PET-OMAD-S (machine-learned potential) predicts that NaPt3Al (P6/mmm) (-2% uniaxial strain along [0001]) has a volume per atom of 16.7 Å³ per atom.
MACE-MPA-0 (machine-learned potential) predicts that orthorhombic ordered In0.8Al0.2P0.8As0.2 (Imm2) has a volume per atom of 25.9 Å³ per atom.
SevenNet-0 (machine-learned potential) predicts that tetragonal BaCuRuAs2 (I-4m2) has a volume per atom of 21.6 Å³ per atom.
As measured, unstrained Sb2SeTe2 (rhombohedral tetradymite, R-3m) has a = 4.178, c = 29.896 Å (300 K, hexagonal setting, powder XRD). PBE+D3(BJ) predicts that tetradymite-type Sb2SeTe2 (R-3m) (+2% biaxial strain in the (0001) plane) has a cell parameter a of 4.272 Å, a c-axis length of 28.66 Å, a mass per unit volume of 6.353 g/cm3, a mean nearest-neighbour distance of 3.006 Å, a minimum first-shell coordination distance d_min of Sb of 3.004 Å and a maximum first-shell bond length around antimony of 3.012 Å.